| compound | symmetry | system | method | remark | result | experimental value |
|---|---|---|---|---|---|---|
| hexagonal barium hafnium iridium silicide BaHfIr$_6$Si$_4$ | P6/mmm | - | PBEsol | - | density 13.48 g/cm³; mean distance to the nearest neighbour 2.537 Å; lattice constant a 5.531 Å; lattice constant c 7.356 Å; mean distance from the Hf site to its 20 nearest neighbours 3.297 Å | - |
| trigonal GeSi$_5$ | P3m1 | +1.5% biaxial strain in the (0001) plane | MS2 | - | energy relative to the unstrained cell 6.531 meV/atom; mean in-plane stress, positive in tension 3.316 GPa | - |
| rhombohedral manganese zinc hafnium oxide MnZnHf$_2$O$_6$ | R3 | on the lattice of MnZnTi2O6 | PBE | - | net moment 0.50 μB/atom | - |
| rhombohedral intermetallic LuAu$_3$Al$_7$ | R-3c | +0.5% uniaxial strain along [11-20] | PBE | - | density of states within about 0.4 eV of the Fermi level 0.198 states/eV per atom; energy relative to the unstrained cell 0.182 meV/atom; uniaxial stress, positive in tension 0.630 GPa | - |
| trigonal MoNbSe$_3$S | P3m1 | -3% biaxial strain in the (0001) plane | GFN1-xTB (tight binding) | doubtful: it relaxed to a cell whose proportions differ from the given one's by over 8% | density of states at the Fermi level 0.866 states/eV per atom; energy relative to the unstrained cell 14.84 meV/atom; mean in-plane stress, positive in tension -4.611 GPa | - |
| rhombohedral LiBS$_2$ (lithium metathioborate) | R3m | - | PBEsol | - | volume 14.8 Å³/atom | - |
| trigonal Ge$_5$Si | P3m1 | - | PBE0 | - | calculated band gap 1.31 eV | - |
| monoclinic tantalum niobium oxide Ta$_3$NbO$_8$ | P2/m | - | PET-OMat-S (machine-learned potential) | - | volume 12.1 Å³/atom | - |
| rhombohedral scandium indium gallium oxide Sc$_2$InGaO$_6$ | R3 | - | MACE-MPA-0 (machine-learned potential) | - | volume 11.8 Å³/atom | - |
| monoclinic intermetallic NiCu | C2/m | +1.2% uniaxial strain along [010] | LDA | - | lattice constant a 8.111 Å; lattice constant b 2.483 Å; lattice constant c 4.236 Å; density 9.681 g/cm³; mean distance to the nearest neighbour 2.417 Å; shortest distance from Ni to its first shell of neighbours 2.407 Å | - |
| cubic intermetallic Mo$_7$Ru | Im-3m | - | PBE | - | density of states within about 0.2 eV of the Fermi level 0.994 states/eV per atom | - |
| tetragonal zinc tin oxide Zn$_3$Sn$_5$O$_8$ | P4mm | on the lattice of Cd3Sn5O8 | HSEsol | - | calculated band gap 1.01 eV | - |
| tetragonal GeSb$_2$Se$_2$Te$_2$ | I-4m2 | - | PET-OMAD-S (machine-learned potential) | - | lowest optical phonon at the zone centre (negative if imaginary) -115.0 cm⁻¹ | - |
| epsilon-zirconium(II) hydride | I4/mmm | - | r2SCAN | - | volume 9.1 Å³/atom | volume = 9.25 Å³/atom (diffraction) |
| tetragonal gallium aluminum antimonide GaAl$_6$Sb$_7$ | I-4m2 | - | PET-OMat-S (machine-learned potential) | - | elastic constant C44 36.36 GPa; Poisson's ratio (Hill average) 0.257; Vickers hardness (empirical estimate) 4.276 GPa; longitudinal speed of sound in a polycrystal 4.508 km/s; transverse speed of sound in a polycrystal 2.579 km/s; elastic Debye temperature 273.9 K | - |
| hexagonal Co$_3$Hf$_3$Ge$_2$Si | P-6 | - | PET-OMat-S (machine-learned potential) | without LO-TO splitting | top optical phonon 400 cm-1 | - |
| rhombohedral lead tin titanium oxide Pb$_2$SnTiO$_6$ | R3m | - | PBE+rVV10L | - | hole mass (harmonic mean over directions) 0.880 m_e | - |
| rhombohedral Ge$_5$SiN$_8$ | R-3m | +3% biaxial strain in the (0001) plane, other dimensions held | HSE06@PBE | - | calculated smallest direct gap 2.519 eV | - |
| tetragonal SrHfB4C4 | P4/m | - | PET-OMAD-S (machine-learned potential) | - | shear modulus (Hill average) 126.3 GPa; Young's modulus (Hill average) 308.4 GPa; elastic constant C11 514.8 GPa; elastic constant C12 201.0 GPa; elastic constant C13 53.54 GPa; elastic constant C33 218.6 GPa | - |
| AuIn4 | Ccce | - | LAK | doubtful: it includes the strain energy of another functional's geometry | energy of formation -0.12 eV/atom | - |
| AlTa$_3$C$_2$ MAX phase | - | - | PBEsol | - | volume 13.1 Å³/atom | volume = 13.32 Å³/atom (293 K, diffraction) |
| SnSi11 | P3m1 | -2.25% biaxial strain in the (0001) plane | GFN1-xTB (tight binding) | - | volume 22.0 Å³/atom | - |
| monoclinic lanthanum ruthenium iron silicide La$_2$Ru$_3$Fe$_3$Si$_4$ | P2/m | -0.5% uniaxial strain along [010] | PBE | doubtful | energy relative to the unstrained cell 0.152 meV/atom | - |
| rhombohedral Hf$_2$CN | R-3m | -1% biaxial strain in the (0001) plane | PBE | - | density of states within about 0.2 eV of the Fermi level 0.215 states/eV per atom; mean Fermi velocity 9.218 10⁵ m/s | - |